First-principles data

rhombohedral Cd4BeTe5 [R3m], uniaxial [0001] strain of +1% | r²SCAN | lattice constant a: 4.493 Å | lattice constant c: 56.36 Å | density: 5.543 g/cm³ | mean distance to the nearest neighbour: 2.725 Å | shortest distance from Te to its first shell of neighbours: 2.435 Å | longest distance from Te to its first shell of neighbours: 2.839 Å
Ba2MnTeO6 [Fm-3m] | GGA-PBEsol (remark: not the ground state) | volume: 13.6 Å³/atom [lab value: volume 13.82 Å³/atom (2 K, diffraction)]